- TaMoTe3I in Pmna, (001) surface: r²SCAN+rVV10 E_vac − E_VBM 4.6 eV
- cubic Ga5 Lu3 O12 in Ia3̄d: HSE06 calculated smallest direct gap 5.21 eV, calculated E_g^SOC 5.19 eV; vs experimental value: optical gap 5.53 eV (295 K, absorption onset)
- triclinic Ge2 Li3 S8 Y7 in P1: an optimally tuned hybrid (PBE-based, with a spin-orbit correction) calculated energy difference ΔE_g between the smallest direct and fundamental band gaps using the optimally tuned (OT) hybrid 0.01 eV
- tetragonal Ca15 O16 Os1 in P4/mmm: r2SCAN crystal density 4.06 g cm⁻³, E_hull (compound itself excluded from the hull) 95 meV atom⁻¹, E_coh per atom 5.64 eV/atom
- C14 MoBe₂(112̄0): r2SCAN surface energy σ 3.3 J m-2
- tetragonal As4 Cu1 Fe3 Sr2 in P4₂/mcm: r2SCAN modulus of rigidity 30 GPa, Young modulus 78 GPa
- orthorhombic Ge2 Ni1 in Cmce: r2SCAN modulus of rigidity 50 GPa, Young modulus 133 GPa
- monoclinic Bi5 La1 S12 Sb2 in P2₁/m: r²SCAN+rVV10 average volume per atom 25 Å³/atom